DFT results

AlBe2F7 (R-3m, no. 166)
functional: r²SCAN
magnetic moment per atom: 0.00 μB/atom

manganic oxide (R-3, no. 148), double counting: following, kelvin: 600
functional: PBEsol+DMFT at 600 K, paramagnetic
PM-state E_gap (DMFT): 2.7 eV
largest long-lived local moment along one axis in paramagnetic DMFT: 4.8 Bohr magnetons
largest equal-time local moment along one axis in DMFT: 4.79 Bohr magnetons
expt.: Mn2O3 (ζ, perovskite, P-1): band gap = 0.45 eV (direct)

Li3CuCl4 (P-43m)
functional: HSE
calculated band gap: 4.59 eV

GaOHF2 (C2, no. 5)
functional: r²SCAN+rVV10
D_calc: 4.39 g/cm^3
signed distance to the hull of all other phases (positive above): 24 meV/atom
cohesion energy: 4.26 eV atom⁻¹

K2CuIO6 (Fm-3m)
functional: a learned potential
ΔE (lowest other structure found in a search minus this crystal, both relaxed by MLIP only): -145 meV/atom

Bi3Mg4 (R3c, no. 161)
functional: GGA-PBE
D_calc: 6.46 g/cm^3
signed distance to the hull of all other phases (positive above): 49 meV/atom
cohesion energy: 2.11 eV atom⁻¹
density of states at the Fermi energy: 0.62 per eV per atom

K2Ge4Se9 (P1, no. 1)
functional: HSE
calculated lowest direct bandgap: 2.07 eV

Rb2Li3GaO4 (Ibam)
functional: r²SCAN
magnetic moment per atom: 0.00 μB/atom

NaNO3 (Cc)
functional: r²SCAN
B_0: 26 GPa
expt.: NaNO3 (R-3c): bulk modulus = 25.8 GPa (static compression)

VO(PO4) (P-1)
functional: r²SCAN+rVV10
V/N: 11.2 Å³ per atom
expt.: VO(PO4) (Pnma): volume = 11.87 Å³/atom (diffraction)

Co2Ba3Si2F4 (I4/mmm, no. 139)
functional: r²SCAN
B_0: 65 GPa

ReO3-type HfCaF6
functional: r²SCAN
clamped-ion permittivity ε_∞ computed with the r2SCAN functional: 1.88